DFT results

At the SCAN level, Cu2Co3Ni3 in P4mm, #99 (remark: doubtful: it includes the strain energy of another functional's geometry) shows a formation energy of 0.05 eV per atom.
At the MACE-MPA-0 (machine-learned potential) level, MgAu2P in Cmcm, #63 (remark: doubtful: it relaxed to a cell whose proportions differ from the given one's by over 8%) shows a volume of 19.1 Å³ per atom.
At the GFN1-xTB (tight binding) level, ZrMoS4 in P-6m2 (remark: doubtful: it relaxed to a cell whose proportions differ from the given one's by over 8%) shows a volume of 19.5 Å³ per atom.
At the SCAN level, TaVO5 in P2_1/m, #11 (remark: doubtful) shows an electron effective mass of 3.32 electron masses.
At the PET-MAD-S 1.6 (machine-learned potential) level, BaSb2 in P2_1/m, #11 (+1.2% uniaxial strain along [001]) (remark: doubtful: it relaxed to a cell whose proportions differ from the given one's by over 8%) shows a volume of 36.4 Å³ per atom.
At the DFT (LDA) level, ordered SnReS3.5Se0.5 in P3m1, #156 shows a density of states within about 0.4 eV of the Fermi level of 0.411 states/eV per atom.
At the vdW-DF2 level, Mo3ReS4Se4 in P3m1, #156 (-0.75% biaxial strain in the (0001) plane) shows a density of states within about 0.4 eV of the Fermi level of 0.242 states/eV per atom, a spin polarisation near the Fermi level of 13.84 % and a largest spin moment on one atom of 0.330 μB.
At the PBE+D3(BJ) level, alpha-quartz SiO2 in P3121 shows an energy relative to the P6222 structure of -12.51 meV/atom.
At the DFT-PBEsol level, Pb2FeNbO6 in Pmm2, #25 (spins alternating (001) planes) (remark: doubtful) shows an energy relative to the ferromagnetic start of -32.80 meV per Fe atom.
At the PW91 level, ordered W0.5Mo0.5Zn6 in R-3m, #166 (-3% biaxial strain in the (0001) plane) shows a volume of 15.4 Å³ per atom.
At the MACE-MPA-0 (machine-learned potential) level, Ni3Fe3Sn2 in P-6m2 shows a volume of 13.6 Å³ per atom.
At the mBJ level, Cd4S3Se in P3m1 (at 3 GPa) shows a calculated band gap of 2.28 eV.
At the DFT-PBEsol level, InGaAlP3 in Imm2 (+3% biaxial strain in the (001) plane) shows a hole mass (harmonic mean over directions) of 0.261 m_e, an energy relative to the unstrained cell of 13.11 meV/atom and a mean in-plane stress, positive in tension of 3.143 GPa.
According to DFT-PBE, wurtzite zinc telluride has a volume of 29.6 Å³ per atom. In the lab, ZnTe (P63mc) shows a volume of 27.59 Å³/atom (diffraction).
At the DFT-PBE level, Pb2Zr2Se3Te3 in Amm2 shows a formation energy of -0.78 eV per atom.
At the HSE03 level, an ultrathin sheet of ordered MoS1.5Se0.5 shows a calculated smallest direct gap of 2.063 eV.
According to MACE-MPA-0 (machine-learned potential), α-KHF2 in I4/mcm (+1.5% uniaxial strain along [100]) has a volume of 14.5 Å³ per atom. Experiment gives unstrained KHF2 (I4/mcm) a volume of 13.68 Å³/atom (diffraction).
According to DFT-PBE, Mg3Zn5O8 in Imm2 (-0.75% biaxial strain in the (010) plane) has a longest distance from O to its first shell of neighbours of 2.053 Å and a strain normal to the (010) plane of 0.741 %.
At the PET-OMat-S (machine-learned potential) level, ordered Ta0.5Nb0.5C in P-6m2, #187 (-0.8% biaxial strain in the (0001) plane) (remark: without LO-TO splitting) shows a highest zone-center phonon of 666 cm⁻¹.
At the DFT (r2SCAN) level, an ultrathin sheet of ReMoSe4 shows a work function of 4.42 eV.
At the DFT-PBEsol level, ScBi2FeO6 in R3, #146 (-0.5% biaxial strain in the (0001) plane) shows a volume of 12.9 Å³ per atom.
At the DFT-PBE level, Sr2CdAlBi4 in I-4m2, #119 (-1.5% biaxial strain in the (001) plane) shows a lattice constant a of 4.727 Å, a lattice constant c of 22.31 Å, a density of 7.665 g/cm³, a mean distance to the nearest neighbour of 3.211 Å, a shortest distance from Bi to its first shell of neighbours of 3.012 Å and a longest distance from Bi to its first shell of neighbours of 3.494 Å.
At the DFT-PBE level, ordered PbS0.5Se0.5 in R-3m, #166 (+0.5% biaxial strain in the (0001) plane) shows a calculated smallest direct gap of 0.583 eV. As measured, unstrained PbS0.5Se0.5 (alloy, Fm-3m) has a band gap of 0.33 eV (300 K).
According to DFT (LDA), chalcopyrite LiGaTe2 in I-42d has a volume of 28.7 Å³ per atom.
At the DFT-PBEsol level, skutterudite iridium triantimonide (-0.8% uniaxial strain along [111]) shows a lowest optical phonon at the zone centre (negative if imaginary) of 80.30 cm⁻¹.
At the HSE06@PBE level, ordered Sn0.5Ge1.5SiN4 in Imm2, #44 (+2% biaxial strain in the (001) plane) shows a calculated band gap of 3.19 eV.
At the hybrid DFT (HSE06) level, nantokite (cuprous chloride) (+2% uniaxial strain along [001]) shows a calculated smallest direct gap of 2.432 eV. Experimentally, unstrained CuCl (F-43m) has a band gap of 3.4 eV.
At the PBE+D4 level, Al3P2As in I-4m2, #119 shows a volume of 21.1 Å³ per atom.
According to DFT (r2SCAN), Ti3MoCN in Imm2, #44 (-3% uniaxial strain along [010]) has a volume of 12.6 Å³ per atom.
According to DFT-PBEsol, Co2PF in R-3m has a formation energy of -0.58 eV per atom.
At the MEAM (force field) level, MnFeCo in I4mm, #107 shows a volume of 11.6 Å³ per atom.
At the DFT-PBE level, ordered Ge0.375Si0.625 in Pm, #6 (remark: doubtful: the gap is so narrow that the bands may be inverted) shows an electron effective mass of 0.32 electron masses.